First-principles data

Within rev-vdW-DF2, zinc molybdenum oxide (Zn₂Mo₃O₈) [#186] is found to have a lattice constant a of 5.784 Å and a lattice constant c of 9.961 Å. Measurements on it find a = 5.784, c = 9.9 Å (single crystal, single-crystal X-ray diffraction).

Within r²SCAN, K₂FeGe₃Se₈ [#4] is found to have a lattice constant a of 7.475 Å, a lattice constant b of 12.629 Å, a lattice constant c of 17.711 Å and a cell angle β of 97.24 degrees.

the La-Cu compound LaCu₂ [#191] was studied in vdW-DF-cx, where its lattice constant a equals 4.289 Å and its lattice constant c equals 3.764 Å. Experiment gives LaCu2 (P6/mmm) a = 4.346, c = 3.82 Å (300 K, powder X-ray diffraction).

Within r²SCAN+D3, L12 ScRh₃ is found to have a lattice constant a of 3.876 Å. Experimentally, it has a = 3.903 Å (polycrystal).

Within GGA-PBEsol, Heusler Mn₂VGa [#225] is found to have a lattice constant a of 5.734 Å. Experimentally, it has a = 6.095 Å (diffraction).

Within LAK, La₂O₂(SO₄) [#15] is found to have a lattice constant a of 14.503 Å, a lattice constant b of 4.315 Å, a lattice constant c of 8.447 Å and a cell angle β of 107.05 degrees. Measurements on La2O2(SO4) (C2/c) find a = 14.349, b = 4.285, c = 8.386 Å (powder, neutron and X-ray diffraction, on the paper's own axes).

LiEuPSe₄ [#40] was studied in GGA-PBE, where its lattice constant a equals 9.776 Å, its lattice constant b equals 9.952 Å and its lattice constant c equals 7.537 Å. Experimentally, it has a = 10.559, b = 10.415, c = 6.492 Å (crystal structure refinement, on the paper's own axes).

Within rVV10, barium manganese phosphide (BaMn₂P₂) [#139] is found to have a lattice constant a of 3.815 Å and a lattice constant c of 12.950 Å. When BaMn2P2 (I4/mmm) is measured, a = 4.038, c = 13.065 Å (ThCr2Si2-type tetragonal, 300 K, powder XRD).

EuZn2P2 [P-3m1] was studied in r²SCAN0, where its lattice constant a equals 4.075 Å and its lattice constant c equals 7.018 Å. Experimentally, it has a = 4.085, c = 7.002 Å (trigonal anti-La2O3 (CaAl2Si2) type, single crystal, 213 K, single-crystal X-ray diffraction).

triclinic Ag₂Mo₂O₇ was studied in PBE+D3, where its lattice constant a equals 6.081 Å, its lattice constant b equals 7.631 Å, its lattice constant c equals 7.646 Å, its cell angle α equals 111.71 degrees, its cell angle β equals 91.91 degrees and its cell angle γ equals 113.35 degrees. Measurements on it find a = 6.095, b = 7.501, c = 7.681 Å (single crystal, single-crystal XRD, on the paper's own axes).

Ba2BiInS5 [Cmc21] was studied in revPBE+D3, where its lattice constant a equals 4.151 Å, its lattice constant b equals 18.147 Å and its lattice constant c equals 12.695 Å. As measured, Ba2BiInS5 (Cmc21) has a = 4.253, b = 18.252, c = 12.685 Å (293 K, diffraction, on the paper's own axes).

orthorhombic PdSe₂ was studied in rVV10, where its lattice constant a equals 5.979 Å, its lattice constant b equals 6.071 Å and its lattice constant c equals 7.403 Å. Measurements on it find a = 5.77, b = 5.91, c = 7.73 Å (orthorhombic puckered pentagonal layered, single crystal, 300 K, Pbca setting, single-crystal X-ray diffraction, on the paper's own axes).

W5Si3-type V₅Si₃ was studied in r²SCAN+D4, where its lattice constant a equals 9.328 Å and its lattice constant c equals 4.683 Å. Measurements on it find a = 9.41, c = 4.747 Å (W5Si3 type).

defect chalcopyrite CdIn2Te4 [I-4] was studied in rVV10, where its lattice constant a equals 6.364 Å and its lattice constant c equals 12.703 Å. Experimentally, it has a = 6.205, c = 12.41 Å (defect chalcopyrite, 298 K).

1:2 ordered perovskite Ba₃MgTa₂O₉ was studied in GGA-PBE, where its lattice constant a equals 5.824 Å and its lattice constant c equals 7.155 Å. In the lab, it shows a = 5.774, c = 7.094 Å (1:2 ordered hexagonal perovskite).

Within r²SCAN, lacunar spinel GaV4Se8 [F-43m] is found to have a lattice constant a of 10.202 Å. As measured, it has a = 10.141 Å (cubic lacunar spinel, powder, 300 K, x-ray diffraction).

Within GGA-PBEsol, ferruccite (NaBF₄) is found to have a lattice constant a of 6.864 Å, a lattice constant b of 6.193 Å and a lattice constant c of 6.870 Å. In experiments on it, a = 6.842, b = 6.272, c = 6.795 Å (293 K, synchrotron powder XRD, on the paper's own axes).

chalcopyrite LiInTe₂ was studied in r²SCANh, where its lattice constant a equals 6.471 Å and its lattice constant c equals 12.647 Å. When it is measured, a = 6.419, c = 12.486 Å (tetragonal).

Within BEEF-vdW, Tl₂TeBr₆ [#128] is found to have a lattice constant a of 7.768 Å and a lattice constant c of 11.439 Å. Experimentally, Tl2TeBr6 (P4/mnc) has a = 7.468, c = 10.682 Å (diffraction).

Within r²SCAN+D3, layered LiCoO2 [R-3m] is found to have a lattice constant a of 2.799 Å and a lattice constant c of 13.841 Å. Measurements on it find a = 2.81, c = 14.072 Å (powder, annealed at 900 C with 0.3 wt% MgCO3, Mg near surface, XRD).

Within HSE06+D3, Heusler Co₂TiSn [#225] is found to have a lattice constant a of 5.986 Å. In experiments on Co2TiSn (Fm-3m), a = 6.073 Å (298 K).

Within B3LYP, Heusler Rh₂CuSn [#225] is found to have a lattice constant a of 6.245 Å. As measured, it has a = 6.146 Å (L21 Heusler, powder, 298 K).

Within r²SCAN+D4, paraelectric SbSI [Pnma] is found to have a lattice constant a of 8.712 Å, a lattice constant b of 4.091 Å and a lattice constant c of 10.299 Å. Experiment gives it a = 8.49, b = 4.16, c = 10.1 Å (diffraction, on the paper's own axes).

covellite CuS [P63/mmc] was studied in revTPSS, where its lattice constant a equals 3.774 Å and its lattice constant c equals 16.274 Å. In experiments on CuS (P63/mmc), a = 3.796, c = 16.36 Å (covellite).

tetragonal Cr₅Si₃ was studied in r²SCAN0, where its lattice constant a equals 9.569 Å and its lattice constant c equals 5.239 Å. Measurements on it find a = 9.17, c = 4.636 Å (tetragonal, X-ray diffraction).

Within PBE0, α-MoO3 [Pnma] (remark: it relaxed far from the starting structure) is found to have a lattice constant a of 16.380 Å, a lattice constant b of 3.653 Å and a lattice constant c of 3.910 Å. When it is measured, a = 13.853, b = 3.696, c = 3.961 Å (293 K, diffraction, on the paper's own axes).

Within B3LYP, BaZnOS [Cmcm] is found to have a lattice constant a of 4.009 Å, a lattice constant b of 13.177 Å and a lattice constant c of 6.213 Å. Experiment gives it a = 3.962, b = 12.854, c = 6.117 Å (240 K, diffraction, on the paper's own axes).

Within vdW-DF-cx, sodium titanium oxide (Na₂Ti₆O₁₃) [#12] is found to have a lattice constant a of 15.094 Å, a lattice constant b of 3.738 Å, a lattice constant c of 9.178 Å and a cell angle β of 98.94 degrees.

cotunnite-type PbBr₂ was studied in HSE06+D3, where its lattice constant a equals 7.915 Å, its lattice constant b equals 4.699 Å and its lattice constant c equals 9.502 Å. Experiment gives it a = 8.059, b = 4.732, c = 9.54 Å (diffraction, on the paper's own axes).

RbY(TeO3)2 [Pnma] was studied in HSE, where its lattice constant a equals 13.963 Å, its lattice constant b equals 6.025 Å and its lattice constant c equals 9.014 Å. When it is measured, a = 13.728, b = 6.041, c = 8.632 Å (298 K, diffraction, on the paper's own axes).

Within LAK, ThCr2Si2-type BaPd₂As₂ [#139] is found to have a lattice constant a of 4.614 Å and a lattice constant c of 10.507 Å. In experiments on it, a = 4.489, c = 10.322 Å (ThCr2Si2-type tetragonal, single crystal, 300 K, powder X-ray diffraction).

FeB-type HfSi [#62] was studied in BEEF-vdW, where its lattice constant a equals 6.894 Å, its lattice constant b equals 3.782 Å and its lattice constant c equals 5.243 Å. Experiment gives it a = 6.889, b = 3.772, c = 5.223 Å (diffraction, on the paper's own axes).